Simulation summary

Q: What does DFT-LDA give for Ag2ZnBr2I2 (P1)?
A: The calculated minimum direct band gap is 1.676 eV.

Task: estimate the CAM-B3LYP result for Li2PbMnCl6 (P-1) (spins up-up-down).
Answer: calculated VBM–CBM gap 7.6 eV

Task: estimate the HSE06 hybrid DFT result for InAlN2 (P3m1).
Answer: ρ 5.481 g/cm3, mean nearest-neighbour distance 1.949 Å, lattice parameter a 3.307 Å, c 5.431 Å and mean distance between the nitrogen site and the 4 closest atoms 2.033 Å

Task: estimate the r²SCAN+D3(BJ) result for InSbTe3 (P3m1).
Answer: density of states within about 0.2 eV of the Fermi energy 0.082 states/eV per atom

Q: What does SG4 give for Hf10Si6C (P-31m) (remark: doubtful: it includes the strain energy of another functional's geometry)?
A: The E_f is -0.9 eV per atom.

Q: What does DFT (PBEsol) give for HfMnO4 (P2_1/c) (remark: doubtful)?
A: The electron band mass is 0.68 mₑ.

Q: What does mTASK give for KAuPSe3 (C2/m)?
A: The calculated VBM–CBM gap is 2.5 eV.
In the lab, it shows a band gap of 1.93 eV (powder, 295 K, diffuse reflectance absorption edge).

Task: estimate the DFT (PBEsol) result for Si5CSn4 (R3m) (biaxial ε∥ = +1%, (11-20) plane).
Answer: density of states within about 0.2 eV of the Fermi energy 0.104 states/eV per atom, strain energy 2.050 meV atom⁻¹ and average in-plane stress (σxx + σyy)/2 (tensile > 0) 1.436 GPa

Q: What does evGW@r²SCAN give for Pb2SrCaSe4 (P2/m)?
A: The calculated minimum direct band gap is 2.364 eV.

Task: estimate the MACE-MPA-0 (machine-learned potential) result for Cu3BiS4 (P-43m).
Answer: G_Hill 11.99 GPa, VRH Young's modulus 33.67 GPa, C11 69.62 GPa, C12 53.11 GPa, C44 15.39 GPa and ν (Hill average) 0.404

Q: What does r²SCAN+D4 give for C24H12Cl4N4O2S8 (P-1) (at 0.5 GPa)?
A: The density of states within about 0.4 eV of the Fermi energy is 0.076 states/eV per atom.

Q: What does DFT-LDA give for Li12As2BiP (Imm2) (-3.6% strain along [010], no Poisson relaxation)?
A: The calculated minimum direct band gap is 1.322 eV.